DFT results

crystal; space group; case; theory; remark; result; expt.
Mg3Hg3S4Se2; P3m1; -; GGA-PBEsol; without LO-TO splitting; highest phonon wavenumber at q = 0 (without LO–TO splitting) 360 cm-1; -
Ca2VAsO7; Cm; +1% uniaxial strain along [100], other dimensions held; mBEEF; -; "elastic strain energy 0.428 meV atom⁻¹; σ_uniaxial (tensile > 0) 0.937 GPa"; -
Mg3S2Se; R3m; -; SevenNet-0 (machine-learned potential); -; formation energy from the elements -1.35 eV/atom; -
orthorhombic ZrRuCuZn; Pmmm, No. 47; -; r2SCAN+rVV10; -; theoretical electronic band gap 0.00 eV; -
monoclinic ScTaIr2; Pm, No. 6; -; r2SCAN+SOC; -; formation energy from the elements -0.80 eV/atom; -
rhombohedral BaPd2Zn; R-3m, No. 166; -; HSE; without LO-TO splitting; highest phonon wavenumber at q = 0 (without LO–TO splitting) 183 cm-1; -
tetragonal Li5PS; P4/mmm, No. 123; -; SevenNet-l3i5 (machine-learned potential); -; "Voigt–Reuss–Hill shear modulus 35.10 GPa; Hill-averaged Young's modulus 85.58 GPa; elastic tensor component C11 112.8 GPa; elastic tensor component C12 11.24 GPa; elastic tensor component C13 33.55 GPa; elastic tensor component C33 76.22 GPa"; -
hexagonal VIr3; P6_3/mmc, No. 194; -; GGA-PBEsol; -; electronic density of states near the Fermi level (within about 0.2 eV) 0.397 states/eV per atom; -
hexagonal Al2CN2O2; P6_3/mmc, No. 194; -; SevenNet-l3i5 (machine-learned potential); without LO-TO splitting; highest phonon wavenumber at q = 0 (without LO–TO splitting) 2390 cm-1; -
rhombohedral In6AlP5As2; R3m, No. 160; -; GGA-PBEsol; -; "elastic tensor component C13 37.10 GPa; elastic tensor component C33 123.4 GPa; elastic tensor component C44 28.03 GPa; νH 0.290; Vickers hardness HV from an empirical formula 4.849 GPa; speed of sound (longitudinal, polycrystalline) 4.770 km s⁻¹"; -
tetragonal Ca2SrHf2O7; I4/mmm, No. 139; -; HSE; -; theoretical electronic band gap 5.11 eV; -
orthorhombic MgRhZn; Imma, No. 74; -; MACE-MPA-0 (machine-learned potential); -; "Voigt–Reuss–Hill shear modulus 42.71 GPa; Hill-averaged Young's modulus 111.6 GPa; νH 0.307; speed of sound (longitudinal, polycrystalline) 4.827 km s⁻¹; speed of sound (shear waves, polycrystal) 2.547 km s⁻¹; θD from elastic constants 335.1 K"; -
tetragonal NbTiC; P4/nmm, No. 129; -; r²SCAN; -; "electronic density of states near the Fermi level (within about 0.2 eV) 0.603 states/eV per atom; free-carrier plasma energy averaged over all directions 4.538 eV; intraband plasma energy for polarisation parallel to the basal plane 5.419 eV; orientationally averaged ρλ figure of merit 11.84 10⁻¹⁶ Ω m²; ρ0λ within the basal plane 8.357 10⁻¹⁶ Ω m²"; -
rhombohedral Sr6Ca2N4Se; R3m, No. 160; -; GGA-PBEsol; -; atomic volume 26.0 Å³ per atom; -
trigonal Mg2Cd4Se5Te; P3m1, No. 156; -; HSE; -; formation energy from the elements -0.93 eV/atom; -
trigonal KLiBe2As2; P-3m1, No. 164; -; GGA-PBEsol; -; atomic volume 18.2 Å³ per atom; -
tetragonal CaSc2Au3; P4/mmm, No. 123; -; SCAN+rVV10; -; electronic density of states near the Fermi level (within about 0.2 eV) 0.586 states/eV per atom; -
triclinic Tl4H4TeSe3; P1, No. 1; -; rVV10; doubtful: the cell may not be fully relaxed; maximum zone-centre vibrational frequency of the computational cell 4233 cm-1; -
tetragonal Pt2PdAl; P4/mbm, No. 127; -; GGA-PBEsol; -; bulk modulus K 220 GPa; -
orthorhombic VNi2; Cmcm, No. 63; -; r²SCAN; -; atomic volume 11.2 Å³ per atom; VNi2 (Immm): volume = 11.57 Å³/atom (diffraction)
tetragonal BeCN2; I-42d, No. 122; -; r²SCAN; -; "minimum optical phonon frequency ω_min at the Γ point (imaginary modes negative) 141.2 cm-1; orientation-averaged phonon thermal conductivity at 300 K 24.37 W/(m·K); in-plane (⊥ c) lattice thermal conductivity at 300 K 19.32 W/(m·K); lattice thermal conductivity in the c direction at 300 K 34.48 W/(m·K); mean κ_lat of the monoisotopic crystal at T = 300 K 24.41 W/(m·K)"; -
orthorhombic InGa3Sb2As2; Pmm2, No. 25; -; SevenNet-0 (machine-learned potential); -; "Voigt–Reuss–Hill shear modulus 17.89 GPa; Hill-averaged Young's modulus 47.37 GPa; maximum zone-centre vibrational frequency of the computational cell 199.5 cm-1; mixing enthalpy with respect to Pmm2 InGa3As4 and Pmm2 InGa3Sb4 12.58 meV atom⁻¹; νH 0.324; Vickers hardness HV from an empirical formula 2.702 GPa"; -
monoclinic Ca3FeCu2O6; C2/m, No. 12; -; HSE; -; highest spin magnetic moment among all atomic sites 2.733 Bohr magnetons; -
monoclinic Li2PbGeSeS3; Cm, No. 8; -; GGA-PBEsol; -; "Voigt–Reuss–Hill shear modulus 19.40 GPa; Hill-averaged Young's modulus 50.39 GPa; maximum zone-centre vibrational frequency of the computational cell 383.0 cm-1; mixing enthalpy with respect to I-42m Li2PbGeSe4 and I-42m Li2PbGeS4 2.442 meV atom⁻¹; νH 0.299; speed of sound (longitudinal, polycrystalline) 3.819 km s⁻¹"; -